DFT results

With DFT (PBEsol), we obtain for TiMoH [Cm] (-2% uniaxial strain along [001]) a cell length a of 4.799 Å, a b lattice parameter of 3.105 Å, a c lattice constant of 4.468 Å, a density ρ of 7.272 g cm⁻³, an average nearest-neighbor distance of 1.844 Å and a shortest center-to-vertex distance in the Ti coordination polyhedron of 1.875 Å. With WC, we obtain for NiSi₂Zr [P4/mmm, no. 123] a DOS within ~0.2 eV of EF of 0.472 states/eV per atom and a mean magnitude of the group velocity on the Fermi surface of 4.746 10⁵ m/s. Calculations on Mo₂STe₃ [P6̄m2, no. 187] (P3m1 chemical order, 12% hetero-pairs) with rev-vdW-DF2 yield a ΔHf of -0.39 eV per atom. Calculations on S₈SnWZr₂ [C2/m, no. 12] with DFT (PBE) yield a density ρ of 4.343 g cm⁻³, an average nearest-neighbor distance of 2.488 Å, a cell length a of 12.17 Å, a b lattice parameter of 7.344 Å, a c lattice constant of 7.496 Å and an interaxial angle β in the conventional cell of 122.2 °. With r2SCAN meta-GGA, we obtain for InN₃ScY [P3m1, no. 156] (remark: doubtful: it includes the strain energy of another functional's geometry) a ΔHf of -1.32 eV per atom. Calculations on LiNaTe₂ [P6₃/mmc, no. 194] (+0.75% (0001) biaxial strain) with DFT (PBE) yield a strain-induced change in total energy of 0.459 meV per atom and an avg. in-plane stress (+ = tension) of 0.457 GPa. Calculations on AlIn₃N₂P₂ [Amm2, no. 38] with DFT (PBE) yield a calculated band-gap energy of 0.00 eV. With DFT-LDA, we obtain for HI₂Rb₃ [P4/mmm, no. 123] (remark: doubtful) an electron effective mass m* of 0.43 m0. Calculations on MgGeN2 [P3m1] with r2SCAN meta-GGA yield a calculated band-gap energy of 0.60 eV. In experiments on MgGeN2 (Pna21), the band gap is 4.28 eV (film, optical transmittance). Calculations on HfO₆Pb₂Ti [Pmm2, no. 25] with r2SCANh yield a calculated band-gap energy of 3.50 eV. With DFT-LDA, we obtain for wurtzite MgSe [P63mc] a calculated band-gap energy of 2.41 eV. In experiments on MgSe (zincblende, F-43m), the band gap is 4.0 eV. With PBE+U, we obtain for beta-Mn₂O₇V₂ [C2/m, no. 12] (+3% (100) biaxial strain) a cell volume per atom of 13.6 Å³ per atom. In experiments on unstrained Mn2O7V2 (C2/m), the volume is 12.85 Å³/atom (diffraction). With DFT (PBEsol), we obtain for CuNi₂Sn [R3m, no. 160] (-1% (0001) biaxial strain) a DOS within ~0.2 eV of EF of 0.463 states/eV per atom, a strain-induced change in total energy of 2.538 meV per atom and an avg. in-plane stress (+ = tension) of -3.251 GPa. Calculations on Zn2NI [P3m1] with GW (G₀W₀@PBE) yield a calculated band-gap energy of 0.75 eV. Calculations on a 2D sheet of GaSb₃Se₄Te₂ (both in-plane lattice constants changed by +6%) with PBE0@PBE (remark: doubtful) yield an E_vac − E_VBM of 5.66 eV. Calculations on MoSSe [P6̄m2, no. 187] (-1.5% axial strain in the [112̄0] direction) with GFN1-xTB (tight binding) yield an electron effective mass m* of 0.82 m0.